With r2SCANh, we obtain for a neutral O interstitial in Si6CGe5 (C222) (24-atom cell) a calculated maximum gap around the Fermi energy of 0.939 eV and a calculated E_gap (HOMO-LUMO) of 0.939 eV.
With HSE06 hybrid DFT, we obtain for a P(O) center (site 2 of 3) in BaO3PtSr (C2/m, monoclinic) (1 in 18) (remark: doubtful: the cell isn't fully relaxed) a calculated maximum gap around the Fermi energy of 1.028 eV, a calculated E_gap (HOMO-LUMO) of 1.028 eV, a M_tot per cell of 1 μB and a highest spin magnetic moment among all atomic sites of 0.335 μB.
With r2SCANh, we obtain for a Ge(As) center in AsPSiZn (I212121, orthorhombic) (1 in 8) (remark: doubtful: the moment doesn't fit the electron count, so bands are partly filled on this k-mesh) a calculated maximum gap around the Fermi energy of 0.953 eV, a calculated E_gap (HOMO-LUMO) of 0.000 eV, a M_tot per cell of 0.750 μB and a highest spin magnetic moment among all atomic sites of 0.171 μB.
With DD-RSH-CAM, we obtain for thortveitite-type Ge2In2O7 a calculated maximum gap around the Fermi energy of 5.572 eV and a calculated E_gap (HOMO-LUMO) of 5.572 eV. In the lab, it shows a band gap of 4.43 eV.
Calculations on a neutral Vac(H) center (site 3 of 3) in H6Mg2Sr (P4/mmm, tetragonal) (72-atom cell) with HSE06 hybrid DFT yield a calculated maximum gap around the Fermi energy of 1.703 eV, a calculated E_gap (HOMO-LUMO) of 1.437 eV, a M_tot per cell of 1 μB and a highest spin magnetic moment among all atomic sites of 0.033 μB.
With DFT (PBEsol), we obtain for Cd substituting for Na in Rb2NaAsF6 (Fm-3m) (1 in 4) a calculated maximum gap around the Fermi energy of 2.386 eV and a calculated E_gap (HOMO-LUMO) of 0.000 eV.
Calculations on a neutral Al vacancy in Cu2GaAlTe4 (I-42m) (32-atom cell) with r2SCAN+D4 yield a calculated maximum gap around the Fermi energy of 0.520 eV and a calculated E_gap (HOMO-LUMO) of 0.000 eV. Experimentally, Cu2GaAlTe4 (alloy, I-42d) has a band gap of 1.45 eV (nanostructure).
Calculations on a Zn(Si) center in beta-cristobalite O2Si (I-42d, tetragonal) (1 in 8) with DD-r2SCANH yield a calculated maximum gap around the Fermi energy of 4.917 eV, a calculated E_gap (HOMO-LUMO) of 3.664 eV, a M_tot per cell of 2 μB and a highest spin magnetic moment among all atomic sites of 0.436 μB. When undoped O2Si (amorphous, fused silica) is measured, the band gap is 9.0 eV (298 K).